First-principles data

crystal & space group & case & method & remark & result & experiment \\
\hline
Ag$_{4}$FCl$_{3}$ & P4/mmm & biaxially strained by -0.5% in the (110) plane & PBEsol & - & atomic volume 18.8 Å³ per atom & - \\
LaScAl$_{2}$O$_{6}$ (lanthanum scandium aluminum oxide) & R32 & - & PBE & - & atomic volume 10.5 Å³ per atom & - \\
In$_{3}$GaSe$_{4}$ (indium gallium selenide) & P3m1 & biaxially strained by -1% in the (0001) plane & LDA & - & hole effective mass (harmonic mean over directions) 0.105 m0 & - \\
SnCdSeTe & P4mm & - & PBE & doubtful & electronic density of states near the Fermi level (within about 0.2 eV) 0.208 states/eV per atom; mean carrier speed at the Fermi energy 5.536 10⁵ m/s & - \\
Li2BaTa2O7 & I4/mmm & +1.5% uniaxial strain along [110] & PBEsol & doubtful & hole effective mass (harmonic mean over directions) 1.395 m0 & - \\
Al$_{3}$As$_{2}$Sb & P3m1 & at the lattice parameters of Ga$_{3}$As$_{2}$Sb & PBE0 & - & calculated minimum vertical band gap 2.176 eV & - \\
hexagonal LiO & P63/mmc & +0.8% uniaxial strain along [11-20] & PBE & - & atomic volume 8.3 Å³ per atom & unstrained LiO (P63/mmc): volume 8.37 Å³/atom (diffraction) \\
brookite titanium dioxide & - & biaxially strained by +2.4% in the (001) plane & MACE-MPA-0 (machine-learned potential) & - & atomic volume 11.3 Å³ per atom & unstrained TiO2 (Pbca): volume 10.72 Å³/atom (diffraction) \\
Co$_{3}$Pd$_{3}$In$_{2}$Sb$_{2}$ (cobalt palladium indium antimonide) & Pmm2 & - & PBEsol & - & ρ 9.569 g/cm³; mean nearest-neighbor separation 2.546 Å; lattice parameter along the a axis 4.220 Å; b 5.326 Å; c-axis lattice parameter 7.484 Å; Sb-site bond length averaged over the 9 nearest neighbours 2.690 Å & - \\
Cs$_{2}$Se (cesium selenide) & P6$_{3}$/mmc & pressure: 1 GPa & GW (G0W0@PBEsol) & - & calculated minimum vertical band gap 3.414 eV & - \\
intermetallic Ni$_{5}$Au$_{3}$ & I4/mmm & biaxially strained by -1% in the (110) plane & EAM (force field) & - & atomic volume 13.2 Å³ per atom & - \\
Y$_{2}$ScInN$_{4}$ (yttrium scandium indium nitride) & R3m & - & PBEsol & - & C13 95.24 GPa; C33 340.1 GPa; C44 95.38 GPa & - \\
Y3Sc2GaN6 & Cm & - & PET-MAD-S 1.6 (machine-learned potential) & - & G$_{H}$ 101.2 GPa; Hill-averaged Young's modulus 250.9 GPa & - \\
2H-SiGe & - & under uniaxial strain of -2.4% in the [0001] direction & GW (G0W0@PBE) & - & calculated minimum vertical band gap 0.541 eV & - \\
SnSiS2Se2 & - & sheet, -1.2% biaxial strain in its plane & PBEsol & - & mean nearest-neighbor separation 2.419 Å; separation of the outermost nuclei along the surface normal 2.980 Å; shortest center-to-vertex distance in the Sn coordination polyhedron 2.547 Å; distance from tin to the furthest atom in its first coordination sphere 2.636 Å & - \\
intermetallic TiFe$_{2}$Sn$_{3}$Bi & Pnma & - & PBE & - & atomic volume 21.9 Å³ per atom & - \\
ScInS$_{2}$Te & Imm2 & - & PET-OMat-S (machine-learned potential) & - & lowest optical phonon frequency at Γ (imaginary shown as negative) 17.63 cm-1 & - \\
ZnPb3O4 & P4mm & - & LDA & - & atomic volume 17.3 Å³ per atom & - \\
BiSbTe3 & Cm & - & PBE+D3(BJ) & - & atomic volume 32.3 Å³ per atom & - \\
GeHfCSn & R3m & - & LDA & - & atomic volume 19.3 Å³ per atom & - \\
rock salt scandium nitride & - & - & optB88-vdW & - & B$_{0}$ 207 GPa & bulk modulus 221 GPa (powder, synchrotron XRD in a diamond anvil cell to 53.9 GPa) \\
intermetallic AgCuSn & P3m1 & - & MACE-MPA-0 (machine-learned potential) & - & G$_{H}$ 11.54 GPa; Hill-averaged Young's modulus 32.68 GPa; C11 73.57 GPa; C12 58.57 GPa; C13 54.03 GPa; C33 103.8 GPa & - \\
Nb3ReS4Se4 & P3m1 & +1% biaxial strain in the (0001) plane & PBE+D3(BJ) & - & electronic density of states near the Fermi level (within about 0.4 eV) 0.663 states/eV per atom; energy difference ΔE with respect to the unstrained lattice 2.202 meV/atom; half-trace of the in-plane stress tensor (compression negative) 2.057 GPa & - \\
Mo$_{2}$SeTe$_{3}$ & P3m1 & - & LDA & - & atomic volume 23.0 Å³ per atom & - \\